With PBEsol, we obtain for tetragonal Al4PAs2Sb in No. 121 a calculated smallest valence-to-conduction band gap at the same k-point of 1.085 eV. With HISS, we obtain for a tetragonal Ag2NaCl3(1 0 0) slab in No. 139 (9.7 Å thin film) a calculated smallest valence-to-conduction band gap at the same k-point of 3.692 eV. With HSE06, we obtain for a monoclinic BiSb3Se6(1 0 0) slab in No. 11 (11.4 Å thin film) a calculated smallest valence-to-conduction band gap at the same k-point of 1.168 eV. With HSEsol, we obtain for monoclinic InSb3Se6 in No. 11 a calculated smallest valence-to-conduction band gap at the same k-point of 0.907 eV. Calculations on a trigonal Al3InN2P2(11-20) slab in No. 156 (3.5 Å thin film) with HSE06 yield a calculated smallest valence-to-conduction band gap at the same k-point of 2.633 eV. Calculations on orthorhombic LiNaTe in No. 62 with HSE06 yield a calculated smallest valence-to-conduction band gap at the same k-point of 3.202 eV. Calculations on NaO3Cl in P213 with r2SCAN yield a calculated smallest valence-to-conduction band gap at the same k-point of 6.234 eV. With vdW-DF2, we obtain for a 2D form of monoclinic AsP in No. 11 (1 monolayer) a calculated smallest valence-to-conduction band gap at the same k-point of 1.928 eV. Measurements on bulk P0.5As0.5 (alloy, Cmce) find a band gap of 0.26 eV (absorption edge from polarised infrared reflection). With PBEsol, we obtain for monoclinic SnZrSr2O6 in No. 14 a calculated smallest valence-to-conduction band gap at the same k-point of 4.230 eV. Calculations on an orthorhombic SnCu2S3(1 1 0) slab in No. 36 (11.4 Å thin film) with PBEsol yield a calculated smallest valence-to-conduction band gap at the same k-point of 0.298 eV. Calculations on an orthorhombic GeSe(0 1 0) slab in No. 44 (15.8 Å thin film) with PBEsol yield a calculated smallest valence-to-conduction band gap at the same k-point of 0.825 eV. In experiments on bulk GeSe (Pnma), the smallest direct gap is 1.15 eV (single crystal, room-temperature absorption). Calculations on monoclinic Sn3GeSi2 in No. 8 with HSE06 (remark: doubtful) yield a calculated smallest valence-to-conduction band gap at the same k-point of 0.253 eV.